First-principles data

At the r2SCAN, from the optical spectrum level, Heusler AlAu2Sc shows an intraband plasma frequency of 6.25 eV.
At the r2SCAN+U level, MnCuO2 (space group C2/m) shows a r2SCAN+U BTE phonon MFP at 50% thermal conductivity accumulation at 300 K of 64.7 nm and a four-phonon contribution to the total scattering rate of heat-carrying phonons at 300 K (BTE, r2SCAN+U) of 14.5 %.
At the DFT-HSE06 level, HgTlO (space group C2/m) shows a magnetization M of 0.00 μ_B/atom.
According to DFT-r2SCAN, Ti3Si (space group P63/mmc) has a spin polarization of the current (negative for minority spin) of 0.00 %, a minimum plasma frequency over all directions of 2.51 eV, a largest principal plasma frequency of 3.38 eV, a resistivity–mean free path product of 15.9 10⁻¹⁶ Ω m², a resistivity–mean free path product along the most favorable axis of 11.7 10⁻¹⁶ Ω m² and a ρλ figure of merit along the least favorable axis of 19.3 10⁻¹⁶ Ω m².
At the a Pourbaix diagram (r2SCAN, with tabulated energies of ions and oxides) level, InCu3 (space group P63/mmc) (pH: 7) shows an energy above the Pourbaix hull at pH = 7 and E = 1.23 V of 2.10 eV per atom, a fraction of non-O, non-H atoms dissolved or released as gas at pH 7 and 1.23 V of 0.00 % and a volume of oxygen-bearing solid decomposition products relative to the original volume at 1.23 V and pH 7 of 2.3.
According to DFT-PBEsol, CaCo2Si2 (space group I4/mmm) has a line resistivity at 8 nm linewidth and 300 K (square cross-section) of 21.1 uOhm cm.
According to AMSET without the carriers' screening of phonons (r2SCAN's bands fitted to HSE06's, with spin-orbit coupling), BaY2Te4 (space group Pnma) has an AMSET-calculated electron mobility μe at 900 K of 11 cm²/Vs, an n-type PF_max at 900 K calculated with AMSET of 4.3 μW/(cm K²), a S (AMSET, ne = 10¹⁹ cm⁻³, T = 900 K) of -352 μV K⁻¹, a maximum figure of merit zT under electron doping at 900 K using an assumed lattice thermal conductivity of 0.31, an AMSET-calculated n-type mobility at 900 K along the axis with the second-highest mobility of 7 cm²/Vs and a Fröhlich scattering rate for electrons in the pristine material at 900 K of 323.0 per ps.
At the r2SCAN+U+rVV10 level, calcium manganate (space group Pnma) shows a V/N of 10.2 Å³/atom.
According to HSEsol, cubic rubidium sulphide has a calculated smallest direct gap of 3.37 eV, a mass per unit volume of 2.99 g/cm³ and an E_hull (compound itself excluded from the hull) of -373 meV atom⁻¹. In the lab, it shows a density of 2.912 g/cm³ (C1).
According to HSE06+D3, PtSiSb (space group Pbca) has a formation energy from the elements of -0.63 eV per atom.
According to DFT-r2SCAN, the (100) surface of DyNiBi (space group F-43m) (no spin) has a work function of 3.41 eV.
At the the Boltzmann equation for a metal (r2SCAN, scaled by Ziman's formula, with PBEsol's spin-orbit correction) level, SnMg3Y4 (space group R-3m) shows a phonon contribution to the electrical resistivity at 77 K (Ziman formula) of 6.48 uOhm cm.